Simulation summary

Compound & Space group & Method & Atomic volume [A^3/atom] & lab value \\
\hline
Ca2Au8Zn3Ga & C222 & r²SCAN & 18.3 & - \\
Zr2Pd2CuAuIn2 & P-4m2 & r²SCAN & 17.9 & - \\
ZrSnF6 & Cmme & r²SCAN+rVV10 & 13.8 & ZrSnF6 (P2/c): volume 13.83 Å³/atom (295 K, diffraction) \\
PtH14C10O4 & P-1 & r²SCAN+rVV10 & 9.0 & volume 9.54 Å³/atom (200 K, diffraction) \\
Ce4CmO10 & I4/mmm & r²SCAN & 13.3 & - \\
Ba2AgAu3Sb4 & P-4m2 & r²SCAN+rVV10 & 26.5 & - \\
Zr3Ni2RhAl3 & P-62m & r²SCAN & 16.4 & - \\
ScRu & Imma & r²SCAN & 16.6 & ScRu (Pm-3m): volume 16.43 Å³/atom (diffraction) \\